Simulation summary

Cu₃Ag (P4/nmm, #129) by r2SCAN → bulk elastic modulus 140 GPa
SrCu₃O₄ (Pm3̄n, #223) by r2SCAN+U → mass per unit volume 6.20 g/cc
Ni₇MnO₈ (Fm3̄m, #225) by r2SCAN+U → formation enthalpy -1.3 eV/atom
TlSbO3 (P-31c) by r2SCAN → mass per unit volume 6.79 g/cc, E_hull (compound itself excluded from the hull) -102 meV atom⁻¹, crystal binding energy relative to isolated atoms 4.00 eV/atom
SiO2 (I-43m) by HSE06 → computed E_gap 7.5 eV [experiment: SiO2 (phase not stated): band gap = 9.0 eV (indirect)]
ThNH (R3̄m, #166) by r2SCANh → mean atomic volume 15 Å^3/atom
Lu3Pd5 (Cmcm), (310) surface by r2SCAN+rVV10 → workfunction 3.7 eV
nickel gallate (P4₁22, #91) by HSE06 → computed direct gap Eg^dir 3.34 eV [experiment: NiGa2O4 (alloy, Fd-3m): band gap = 3.8 eV (film, spectroscopic ellipsometry)]
Mg₁₁As₄Se₅ (I4̄m2, #119) by r2SCAN → formation enthalpy -1.1 eV/atom
Ni7Zn6Ge2 (R-3m) by r2SCAN → mean atomic volume 12 Å^3/atom
TiW₃C₄ (R3m, #160) by r2SCAN → mean atomic volume 10 Å^3/atom
LiRhPd₃Zn₃ (R3̄m, #166) by r2SCAN → mass per unit volume 9.64 g/cc, E_hull (compound itself excluded from the hull) 7 meV atom⁻¹, crystal binding energy relative to isolated atoms 3.53 eV/atom, electronic density of states at the Fermi level N(EF) 0.18 per eV per atom
PbSb₂(AsPO₇)₂(PO₄)₂ (R3̄, #148) by r2SCAN+rVV10 → mean atomic volume 14 Å^3/atom
Ca2In2AlAs3Te (P63mc) by r2SCAN+rVV10 → mean atomic volume 27 Å^3/atom
BaInI3 (Pnma) by G0W0 with the Bethe-Salpeter equation (from r2SCAN) → computed optical gap E_opt from G_0W_0 plus the Bethe-Salpeter equation 4.21 eV, lowest direct exciton energy (G0W0+BSE) 4.21 eV, computed exciton binding energy included in the optical gap 0.46 eV
In₃SbO₇ (P1̄, #2) by HSEsol → formation enthalpy -1.6 eV/atom